First-principles data

Calculations on Co₂SSb₂O (Pm, monoclinic) with GGA-PBE yield a volume per atom of 16 A^3/atom.
With CHGNet 0.3.0 (machine-learned potential), we obtain for hcp chromium metal (P6₃/mmc, hexagonal) a volume per atom of 12 A^3/atom. In experiments on Cr (Im-3m), the volume is 11.99 Å³/atom (diffraction).
With r²SCAN+D3(BJ), we obtain for In₃PAs₂ (Imm2, orthorhombic) a volume per atom of 27 A^3/atom.
With PET-OMat-S (machine-learned potential), we obtain for rutile vanadium(IV) oxide (remark: doubtful: it relaxed to a cell whose proportions differ from the given one's by over 8%) a volume per atom of 10 A^3/atom. When VO2 (P42/mnm) is measured, the volume is 9.77 Å³/atom (diffraction).
With GGA-PBEsol, we obtain for MnRuAs (P-62m) (at 3 GPa) a volume per atom of 14 A^3/atom. In the lab, MnRuAs (P-62m) at ambient pressure shows a volume of 14.76 Å³/atom (diffraction).
With PET-OMat-S (machine-learned potential), we obtain for intermetallic TaAl₂ (P6₂22, hexagonal) a volume per atom of 17 A^3/atom.
Calculations on epsilon-dititanium nitride (P4₂/mnm, tetragonal) with LDA yield a volume per atom of 12 A^3/atom. In experiments on Ti2N (P42/mnm), the volume is 12.37 Å³/atom (diffraction).
Calculations on CaTiO2S (P4/mmm) with MS2 yield a volume per atom of 15 A^3/atom.
Calculations on AlGaP₂ (aluminum gallium phosphide) (Pmm2, orthorhombic) with GGA-PBE yield a volume per atom of 21 A^3/atom.
With GGA-PBE, we obtain for intermetallic CuAuSn (I4/mmm, tetragonal) a volume per atom of 19 A^3/atom.
With GGA-PBEsol, we obtain for Ag4HfSe2S2 (P-421m) a volume per atom of 23 A^3/atom.
Calculations on SbBN₂ (P-3m1, trigonal) with LDA yield a volume per atom of 13 A^3/atom.